First-principles data

| Formula | Symmetry | System | Theory | Remark | Result | experiment |
|---|---|---|---|---|---|---|
| ordered Zr₀.₂₅Ti₀.₇₅O₂ | #8 | shear strain of +3% between the [001] and [010] directions | PET-OMAD-S+D3(BJ) (machine-learned potential) | - | energy relative to the unstrained cell 1.572 meV/atom; shear stress 1.400 GPa | - |
| NiCu2 | I4/mmm | - | PET-OMat-S (machine-learned potential) | - | volume 11.4 Å³ per atom | - |
| Sr₂HfMnO₆ | #123 | +4.5% strain applied along the [100] axis | DFT (PBEsol) | not the ground state; doubtful | density of states within about 0.2 eV of the Fermi level 0.199 states/eV per atom; spin polarisation near the Fermi level 87.68 % | - |
| ScGaAl2N4 | Pm | - | DFT (PBEsol) | - | volume 11.6 Å³ per atom | - |
| Ta₃VS₁₀ | #6 | - | DFT (PBEsol) | - | density 4.110 g/cm³; mean distance to the nearest neighbour 2.216 Å; lattice constant a 5.750 Å; lattice constant b 4.486 Å; lattice constant c 14.32 Å; β of the conventional cell 90.11 ° | - |
| CsAu₃AsCl | #156 | - | PET-MAD-S 1.6+D3(BJ) (machine-learned potential) | doubtful: it relaxed to a cell whose proportions differ from the given one's by over 8% | shear modulus (Hill average) 7.73 GPa; Young's modulus (Hill average) 20.64 GPa; elastic constant C11 43.24 GPa; elastic constant C12 22.06 GPa; elastic constant C13 15.30 GPa; elastic constant C33 18.84 GPa | - |
| Ga4NP2As | Amm2 | at 8 GPa | DFT (PBE) | - | density of states within about 0.2 eV of the Fermi level 0.083 states/eV per atom | - |
| HgZnTe2 | R3m | - | DFT (PBEsol) | - | calculated band gap 0.00 eV | - |
| MnFePtCo₉ | #156 | - | DFT (PBEsol) | - | calculated band gap 0.00 eV | - |
| Cr₂CN | #187 | ε_biax = -1.2% in the (101̄0) plane | DFT (PBE) | - | density of states within about 0.2 eV of the Fermi level 0.445 states/eV per atom | - |
| ordered In₀.₅Al₀.₅N | #187 | pressure: 16 GPa | r2SCAN meta-GGA | - | hole mass (harmonic mean over directions) 0.596 m_e | - |
| ordered Hf₀.₅Ti₀.₅Si | #26 | ε_biax = +2% in the (001) plane | PET-OMAD-S (machine-learned potential) | - | volume 16.1 Å³ per atom | - |
| monoclinic ZrO₂ | - | ε_biax = -1% in the (010) plane | HSE06@PBE | - | calculated smallest direct gap 5.591 eV | unstrained ZrO2 (monoclinic, P21/c): smallest direct gap 5.3 eV (electron energy loss spectroscopy) |
| Sr₃AsSb | #221 | pressure: 1 GPa | BLYP | - | volume 40.1 Å³ per atom | - |
| ordered SnS₀.₂₅Se₁.₇₅ | #6 | cell parameters taken from W₄SSe₇ | PBE+D3(BJ) | - | mean distance to the nearest neighbour 2.585 Å; mean distance from the Sn site to its 6 nearest neighbours 2.848 Å | - |
| TaNb₄VN₆ | #123 | pressure: 2.5 GPa | DFT (PBEsol) | - | change in volume -0.745 % | - |
| IrCoNiAl₃ | #156 | - | SCAN | - | magnetic moment 0.26 μB per atom | - |
| MnPS₃ | - | freestanding sheet | DFT (PBEsol) | not the ground state | ionization energy 5.33 eV | - |
| Cd₅HgTe₆ | #156 | - | DFT (PBE) | - | hole mass (harmonic mean over directions) 0.122 m_e | - |
| ordered Hf₀.₅Ti₀.₅O₂ | #119 | shear strain of +1.5% between the [110] and [001] directions | HSEsol | doubtful: the cells may differ in a second way, such as a distortion that only some of them made, so their differences needn't come from the stated change | calculated band gap 3.99 eV | Hf0.5Ti0.5O2 (orthorhombic, Pbcn): optical gap 3.42 eV (nanostructure, nanocrystalline sputtered film, allowed indirect transition, optical transmission) |
| high-temperature hexagonal CsCuCl₃ | - | pressure: 2 GPa | DFT (PBE) | - | volume 25.4 Å³ per atom | CsCuCl3 (P6122) at ambient pressure: volume 26.94 Å³/atom (diffraction) |
| HfVSe₄ | - | freestanding sheet, biaxially strained in plane by +4% | DFT-LDA | - | work function 5.74 eV | - |
| WMoS₂Se₂ | - | freestanding sheet, biaxially strained in plane by +1.6% | Stillinger-Weber (force field) | - | energy relative to the unstrained cell 6.477 meV/atom; mean in-plane stress, positive in tension 2.095 N/m | - |
| TiRuO4 | P-421m | -1% uniaxial strain along [001] | SevenNet-0 (machine-learned potential) | without LO-TO splitting | highest zone-center phonon 701 cm⁻¹ | - |
| Rb₂CaH₄ | #139 | - | DFT (PBEsol) | - | electron effective mass 0.75 electron masses | - |
| θ-CuGa₂ | - | ε_biax = +3% in the (001) plane | DFT (PBEsol) | doubtful | mean Fermi velocity 10.58 10⁵ m/s; energy relative to the unstrained cell 11.35 meV/atom | - |
| PbTi₂HfS₆ | #123 | - | r2SCAN meta-GGA | - | density of states within about 0.2 eV of the Fermi level 0.466 states/eV per atom | - |
| GaAl₂N₃ | #8 | Cm chemical order, 39% hetero-pairs | DFT (PBE) | - | formation energy -1.09 eV per atom | - |
| ordered Ge₀.₅Si₀.₅C | #156 | - | DFT (PBEsol) | without LO-TO splitting | highest zone-center phonon 798 cm⁻¹ | - |
| CsNdO2 | I41/amd | - | r2SCAN meta-GGA | doubtful: the run may have ended in a false, metastable or unconverged electronic or spin state | density of states at the Fermi level 1.836 states/eV per atom; spin polarisation near the Fermi level 100 %; largest spin moment on one atom 2.929 μB | - |
| CoCuAl₂ | #123 | - | DFT (PBE) | without LO-TO splitting | highest zone-center phonon 345 cm⁻¹ | - |
| CrBi₂S₂Te₂ | - | freestanding sheet, biaxially strained in plane by +3% | DFT (PBE) | - | magnetic moment 0.57 μB per atom | - |